First-principles data

| compound | symmetry | system | method | remark | result | expt. |
|---|---|---|---|---|---|---|
| GeSi2 | P-3m1 | (0001) in-plane biaxial strain of -1% | Tersoff (force field) | - | atomic volume 20.5 Å3/atom | - |
| rock-salt tin arsenide | - | - | DFT-LDA | - | DOS near EF (about ±0.2 eV) 0.302 states/eV per atom; mean magnitude of the group velocity on the Fermi surface 15.41 10⁵ m/s; shear modulus (VRH average) 43.20 GPa; Young's modulus E in the Hill approximation 109.0 GPa; elastic stiffness coefficient c11 172.9 GPa; elastic stiffness coefficient c12 27.55 GPa | - |
| bunsenite (nickel(II) oxide) | - | (001) in-plane biaxial strain of +0.75% | rev-vdW-DF2 | not the ground state | DOS near EF (about ±0.2 eV) 0.841 states/eV per atom; mean magnitude of the group velocity on the Fermi surface 3.382 10⁵ m/s; DOS spin polarization near EF -16.04 %; maximum spin magnetic moment on a single atom 1.124 μB; strain energy 0.536 meV per atom; ⟨σ∥⟩ (tension positive) 1.486 GPa | unstrained NiO (rocksalt (cubic), antiferromagnetic, Fm-3m): ordered moment 1.77 μB (for Ni) |
| B2 cobalt aluminide | Pm-3m | - | PET-OMat-S (machine-learned potential) | - | atomic volume 11.6 Å3/atom | - |
| Nb3TaC2N2 | Pmm2 | - | GGA-PBE | - | atomic volume 11.0 Å3/atom | - |
| NiPt2Co2Fe5 | P4/mmm | +2% axial strain in the [110] direction | r²SCAN | - | DOS near EF (about ±0.2 eV) 0.611 states/eV per atom; DOS spin polarization near EF -56.91 %; maximum spin magnetic moment on a single atom 3.101 μB | - |
| ordered HgSe0.5Te0.5 | P3m1 | lattice parameters set to Cd2SeTe values | Stillinger-Weber (force field) | - | shear modulus (VRH average) 16.01 GPa; Young's modulus E in the Hill approximation 43.12 GPa; elastic stiffness coefficient c11 68.96 GPa; elastic stiffness coefficient c12 37.25 GPa; elastic stiffness coefficient c13 33.81 GPa; elastic stiffness coefficient c33 73.39 GPa | - |
| NaSbCrO4 | P4322 | - | r²SCAN | - | maximum spin magnetic moment on a single atom 3.680 μB | - |
| ordered AlP0.5As0.5 | Cm | - | GGA-PBE | - | bulk elastic modulus 75 GPa | - |
| low-cristobalite gallium orthophosphate | - | +0.8% axial strain in the [010] direction | GGA-PBEsol | - | hole effective mass (harmonic mean over directions) 3.515 m₀; strain energy 0.103 meV per atom; applied uniaxial stress (σ > 0 for tension) 0.257 GPa | - |
| ZnTi4GeC2 | P-6m2 | - | GGA-PBEsol | doubtful: it includes the strain energy of another functional's geometry | enthalpy of formation -0.74 eV atom⁻¹ | - |
| InAu2 | I4/mmm | - | r²SCAN | - | calculated band-gap energy 0.00 eV | - |
| ordered InSe0.75S0.25 | P3m1 | - | SevenNet-l3i5+D3(BJ) (machine-learned potential) | - | atomic volume 29.0 Å3/atom | - |
| Mn2K2RbF7 | I4/mmm | (001) in-plane biaxial strain of +1.5% | PBE0 | not the ground state | calculated band-gap energy 4.97 eV | - |
| ZrSSe | - | sheet, +2% biaxial strain in its plane | SevenNet-0 (machine-learned potential) | - | lowest optical phonon frequency at Γ (imaginary shown as negative) 114.0 cm^-1 | - |
| 2H-tungsten diselenide | - | - | rVV10 | - | atomic volume 21.5 Å3/atom | volume 20.15 Å³/atom (diffraction) |
| NiTiHf2Si8 | Pm | (001) in-plane biaxial strain of +3% | PET-OMat-S (machine-learned potential) | - | atomic volume 15.8 Å3/atom | - |
| ReMoS3Se | P3m1 | (0001) in-plane biaxial strain of +3.6% | PBE+D3(BJ) | doubtful | DOS near EF (about ±0.4 eV) 0.475 states/eV per atom; DOS spin polarization near EF 12.07 % | - |
| InYF6 | P4/mmm | (110)-plane biaxial strain: +1.5%, cell clamped out of plane | PET-MAD-S 1.6 (machine-learned potential) | - | strain energy 5.083 meV per atom; ⟨σ∥⟩ (tension positive) 2.735 GPa | - |
| NbVS5 | Pmn21 | - | PBE+U | - | calculated band-gap energy 0.64 eV | - |
| MgZn4O5 | I-4m2 | +3% biaxial strain in the (110) plane | WC | - | hole effective mass (harmonic mean over directions) 0.555 m₀ | - |
| CuAl | P4/mmm | - | GGA-PBE | - | lattice parameter a 2.822 Å; c-axis length 3.427 Å; density 5.508 g cm⁻³; average nearest-neighbor distance ⟨dNN⟩ 2.630 Å | CuAl (η, C2/m): density 5.31 g/cm³ |
| ordered InSe0.625S0.375 | Pm | - | PBE+D3(BJ) | - | enthalpy of formation -0.52 eV atom⁻¹ | - |
| antifluorite rubidium monoxide | - | - | SevenNet-0 (machine-learned potential) | - | atomic volume 26.9 Å3/atom | volume 25.52 Å³/atom (diffraction) |
| Nb2WC3 | P-3m1 | at 2.5 GPa | GGA-PBE | - | DOS near EF (about ±0.2 eV) 0.409 states/eV per atom | - |
| BiSbSeTe2 | Cm | - | r²SCAN | - | calculated band-gap energy 0.19 eV | - |
| cadmium sulphide | P63/mmc | - | PET-OMAD-S (machine-learned potential) | - | elastic stiffness coefficient c44 8.28 GPa | - |
| TiSi2O6 | C2 | (001) in-plane biaxial strain of -1% | GGA-PBE | - | longest O bond length in the first coordination shell 1.813 Å; out-of-plane strain normal to (001) 0.202 % | - |
| WZrO5 | I4mm | - | GGA-PBE | - | atomic volume 19.8 Å3/atom | - |
| Sn2CdMgO6 | Cm | uniaxial [100] strain of -3%, laterally clamped | r²SCAN | - | effective mass of electrons 0.26 m₀ | - |
| In2GaSb3 | P3m1 | +4.5% biaxial strain in the (10-10) plane | GGA-PBEsol | - | DOS near EF (about ±0.2 eV) 0.061 states/eV per atom; ⟨σ∥⟩ (tension positive) 3.274 GPa | - |
| rutile niobium dioxide | - | - | DFT-LDA | - | enthalpy of formation -2.96 eV atom⁻¹ | formation enthalpy -797 kJ/mol (rutile type) |